Calculated properties

PBEsol+D3(BJ) predicts that the (100) facet of ZnP2 (zinc diphosphide) [Pna21] (4.6 Å film) has an ionization energy of 5.06 eV.

HSE06 predicts that the (001) facet of Ti2NbSi6 [C222] (6.6 Å film) has a density of states within about 0.2 eV of the Fermi level of 0.701 states/eV per atom.

v2-sregTM gives Pt3B [P2221] a density of states within about 0.4 eV of the Fermi level of 0.461 states/eV per atom.

r2SCAN+SOC predicts that BaAgZn2 [R-3m] has a density of states within about 0.2 eV of the Fermi level of 0.628 states/eV per atom and a mean Fermi velocity of 5.318 10⁵ m/s.

PBEsol predicts that Na at the Nb position (5-fold site) in γ-Nb4N3 (1 in 20) has a density of states within about 0.4 eV of the Fermi level of 0.420 states/eV per atom.

HSE06+D3 gives an isolated sheet of Ga2Te5 (digallium pentatelluride) [Cmc21] (2 layers) a calculated band gap of 1.39 eV. Experimentally, Ga2Te5 (I4/m) has a smallest direct gap of 1.36 eV (film, optical absorption corrected for scattering).

HSE06 predicts that As at the Al position (site 1 of 2) in D022 niobium trialuminide (1 in 27) has a density of states within about 0.4 eV of the Fermi level of 0.170 states/eV per atom.

r2SCAN gives the (100) facet of ScPdAg [I4mm] (8.5 Å film) (remark: doubtful) a density of states within about 0.2 eV of the Fermi level of 0.461 states/eV per atom.

HSE06 gives the (001) facet of LaSbO4 (lanthanum orthoantimonate) [I41/a] (8.7 Å film) a mean distance to the nearest neighbour of 1.978 Å, a distance between the film's outermost nuclei of 7.712 Å and a shortest distance between two atoms of 1.875 Å.

r2SCAN gives a neutral S self-interstitial in Cd5Zn2STe6 [P1] (28-atom cell) a largest shift of a host atom of 0.958 Å.

LDA predicts that N substituting for O (site 2 of 3) in ZrMoO5 [C2/c] (5% N) has a net spin moment of the cell of 1 μB and a largest spin moment on one atom of 0.692 μB.

r2SCAN gives the (010) facet of double perovskite Ca2FeReO6 (11.1 Å film) (remark: doubtful) a net magnetic moment of 0.11 μB/atom.

HSE06 gives the (100) facet of WPtAu [P4/nmm] (6.9 Å film) a density of states within about 0.2 eV of the Fermi level of 0.485 states/eV per atom.

PET-OMAD-S (machine-learned potential) gives a neutral vacant In site (site 2 of 8) in In2PAs [Cm] (32-atom cell, from the pure elements) a formation energy of 3.85 eV.

PBEsol predicts that the (11-20) facet of InTeS2 [R-3m] (13.2 Å film) has a work function of 4.68 eV.

HSE06 predicts that Pt6Zn2Pb3Sb [Pm] has a calculated band gap of 0.00 eV.

rSCAN gives GaAl4PAs4 [Cm] (remark: doubtful) a mean electron effective mass of 0.34 m_e.

r2SCAN+SOC gives Ir at the Pd position in L12 PdCu3 [Pm-3m] (1 in 8) a density of states within about 0.4 eV of the Fermi level of 0.427 states/eV per atom.

PBEsol gives Fe at the Ta position (site 2 of 2) in triclinic bismuth orthotantalate (25% Fe) a calculated gap between filled and empty levels of 0.237 eV.

HSE06 gives Y3CuZn2 [P4/mmm] a calculated band gap of 0.00 eV.

r2SCAN predicts that a neutral vacant La site in LaYGa2 [P4/mmm] (32-atom cell, from the pure elements) has a formation energy of 1.94 eV.

PBEsol gives the (010) surface of V2Se3 [P21/m] (11.4 Å film) a surface energy of 0.92 J/m2.

HSE06 predicts that CdO (cadmium(II) oxide) [P63/mmc] has a volume of 15.3 Å³/atom. Measurements on CdO (Fm-3m) find a volume of 12.94 Å³/atom (diffraction).

r2SCAN+D3(BJ) predicts that neutral antisite P on the As sublattice (next to 3 Ga and 1 In) in In3Ga2P2As3 [Cm] (30-atom cell, from the pure elements) has a formation energy of -0.01 eV.